## AlB$_2$N$_2$P [P3m1]
revTPSS results
remark: doubtful: it includes the strain energy of another functional's geometry
formation enthalpy: -0.6 eV per atom

## Al$_2$PAs [R3m]
PBE+D3(BJ) results
hole conductivity effective mass (directional harmonic mean): 0.283 m_e

## Mn3Se2Te [P3m1]
DFT-PBE results
remark: doubtful: it includes the strain energy of another functional's geometry
formation enthalpy: -0.1 eV per atom

## ZnO [P4$_2$/mnm]
DFT-PBEsol results
remark: doubtful: it includes the strain energy of another functional's geometry
energy difference ΔE with respect to the zincblende phase: 24.29 meV atom⁻¹

## In5AlSb2As4 [Pmm2]
optB88-vdW results
volume: 31 Å3/atom

## Ti4Co7Ge6 [Im-3m], at 4 GPa
DFT-PBEsol results
remark: doubtful
density of electronic states g(E) within roughly 0.4 eV on either side of the Fermi level: 0.603 states/eV per atom

## cubic CsGeI$_3$
GW (G₀W₀@LDA) results
computed E$_g$^dir: 1.065 eV
measured: CsGeI3 (R3m): band gap = 1.6 eV

## BaFCl [P4/nmm]
DFT-PBEsol results
computed VBM–CBM gap: 5.2 eV

## V2SSe2 [P-3m1], at 4 GPa
rSCAN results
density of electronic states g(E) within roughly 0.2 eV on either side of the Fermi level: 0.628 states/eV per atom
spin polarization near the Fermi level: -35.65 %
highest spin moment of any atom: 1.625 Bohr magnetons

## AlSn [P$\bar{6}$m2], under uniaxial strain of -4.5% in the [0001] direction
DFT-PBE results
volume: 25 Å3/atom

## 2H-SiC [P63mc], +1% biaxial strain in the (0001) plane
hybrid DFT (HSE06) results
computed VBM–CBM gap: 3.4 eV
measured: unstrained SiC (2H, P63mc): band gap = 3.2 eV

## YTaO$_4$ [P$\bar{4}$m2]
hybrid DFT (HSE06) results
computed VBM–CBM gap: 4.0 eV
measured: YTaO4 (phase not stated): optical gap = 5.0 eV (luminescence excitation spectrum)

## AlGa$_3$N$_4$ [Pm$\bar{3}$m]
GFN1-xTB (tight binding) results
compression modulus: 115 GPa

## TaNbCN [Cm], Cm site ordering, fraction of unlike pairs = 62%
PET-OMat-S (machine-learned potential) results
formation enthalpy: -0.8 eV per atom

## AgCrSe$_2$ [R3m], ε$_{biax}$ = -0.5% in the (0001) plane
CHGNet 0.3.0 (machine-learned potential) results
remark: without LO-TO splitting
maximum zone-center phonon frequency (no LO-TO splitting): 191 1/cm
measured: unstrained AgCrSe2 (R3m): highest zone-centre phonon = 263.7 cm⁻¹ (single crystal, in the basal plane, 14 K, infrared reflectivity)

## BiRuO$_3$ [R3c]
DFT-PBE results
second-order elastic constant C$_{33}$: 131.0 GPa
second-order elastic constant C$_{44}$: 75.90 GPa
ν (Hill average): 0.336
v$_L$ (polycrystal): 4.672 km s⁻¹
transverse acoustic velocity v$_T$ in polycrystalline form: 2.321 km s⁻¹
Debye characteristic temperature from elastic data: 335.6 K

## ScYAl$_2$N$_4$ [P4/mmm]
DFT (r2SCAN) results
lowest optical phonon frequency at Γ (imaginary shown as negative): -287.7 1/cm

## Pd$_3$Ni$_5$Si$_8$ [Cm], under uniaxial strain of +1.5% in the [001] direction
PET-OMat-S (machine-learned potential) results
strain energy E$_s$: 1.209 meV atom⁻¹
stress along the uniaxial loading direction (positive for tension): 1.971 GPa

## Li3N [P6/mmm], +3% biaxial strain in the (10-10) plane
DFT-PBEsol results
strain energy E$_s$: 6.896 meV atom⁻¹
average in-plane normal stress (+ tensile, − compressive): 3.673 GPa

## brucite-type H$_2$CdO$_2$, under uniaxial strain of -1.5% in the [0001] direction, other dimensions fixed
GW (G₀W₀@PBE) results
computed VBM–CBM gap: 3.2 eV
measured: H2CdO2 (P-3m1): band gap = 4.45 eV (nanostructure, 40 nm, optical absorption)

## ZrHf$_5$N$_6$ [C2/m]
r2SCAN+rVV10 results
density of electronic states g(E) within roughly 0.4 eV on either side of the Fermi level: 0.276 states/eV per atom

## Ag$_2$MgHgAs$_2$S$_6$ [P1], under uniaxial strain of +0.75% in the [100] direction
DFT-PBEsol results
computed E$_g$^dir: 1.304 eV

## cubic GeTe
rev-vdW-DF2 results
volume: 28 Å3/atom
measured: volume = 26.81 Å³/atom (diffraction)

## FePt$_2$ [I4/mmm], keeping the FeNi$_2$ lattice
DFT-PBE results
remark: without LO-TO splitting
maximum zone-center phonon frequency (no LO-TO splitting): 409 1/cm

## Pb$_4$SSe$_3$ [P$\bar{6}$m2]
DFT (r2SCAN) results
volume: 35 Å3/atom

## CdHgSe$_2$ [R3m], ε$_{biax}$ = -1% in the (0001) plane
DFT-PBEsol results
computed VBM–CBM gap: 0.0 eV

## CoZnS$_2$ [Cm]
DFT (LDA) results
remark: doubtful: it includes the strain energy of another functional's geometry
formation enthalpy: -0.5 eV per atom

## Ag3Cu3Sb2 [Pmm2]
LAK results
remark: doubtful: it includes the strain energy of another functional's geometry
formation enthalpy: 0.3 eV per atom

## La$_2$YLuO$_6$ [P3m1]
hybrid DFT (HSE06) results
computed E$_g$^dir: 5.180 eV

## Cs2CdPbH6 [No. 225]
DFT-PBEsol results
formation enthalpy: 0.0 eV per atom

## HgZn$_2$SeTe$_2$ [P3m1], ε$_{biax}$ = -1.2% in the (0001) plane
PBEsol0 results
computed E$_g$^dir: 0.499 eV

## orthorhombic NiSi [Pnma], under an applied pressure of 10 GPa
DFT-PBEsol results
unit cell dimension a: 5.023 Å
lattice parameter b: 3.331 Å
c-axis length: 5.371 Å
mass density: 6.414 g/cm³
mean nearest-neighbor separation: 2.239 Å
minimum first-shell distance around Si: 2.239 Å
measured: NiSi (orthorhombic, Pnma) at ambient pressure: density = 5.97 g/cm³ (calculated from X-ray lattice constants); NiSi (Pnma): a = 5.175, b = 3.332, c = 5.609 Å (diffraction, on the paper's own axes)